{"formula": "GaCu2BSe3S", "sg": "Pm", "xc": "PBEsol", "average volume per atom [Å^3/atom]": 18}
{"formula": "Al2Sc2La", "sg": "P4/mbm", "xc": "PBEsol", "average volume per atom [Å^3/atom]": 22}
{"formula": "MoHf5Si4", "sg": "P4/m", "xc": "PBEsol", "average volume per atom [Å^3/atom]": 17}
{"formula": "Hg6S5Se", "sg": "Cm", "xc": "PET-OMAD-S (machine-learned potential)", "average volume per atom [Å^3/atom]": 26}
{"formula": "lanthanum diselenide (LaSe2)", "sg": "P2_1/c", "xc": "HSE06", "average volume per atom [Å^3/atom]": 26}
{"formula": "AlZn2PtY4", "sg": "R-3m", "xc": "PET-MAD-S 1.6 (machine-learned potential)", "average volume per atom [Å^3/atom]": 22}
{"formula": "AgPt2B", "sg": "R3m", "xc": "PET-MAD-S 1.6 (machine-learned potential)", "average volume per atom [Å^3/atom]": 14}
{"formula": "BiLaO2Br2", "sg": "P4mm", "xc": "HSE06+D3", "average volume per atom [Å^3/atom]": 21}
{"formula": "Pd2PtSn2", "sg": "Cmc21", "xc": "r²SCAN+D3(BJ)-ATM", "average volume per atom [Å^3/atom]": 18}
{"formula": "CuTbSb2", "sg": "P4/nmm", "xc": "MACE-MPA-0 (machine-learned potential)", "average volume per atom [Å^3/atom]": 23, "experiment": "volume 22.33 Å³/atom (diffraction)"}
{"formula": "TiRb2Sb2", "sg": "Ibam", "xc": "r2SCAN", "average volume per atom [Å^3/atom]": 41}
{"formula": "ordered GeSe0.5Te0.5", "sg": "Cm", "xc": "PBEsol", "average volume per atom [Å^3/atom]": 24}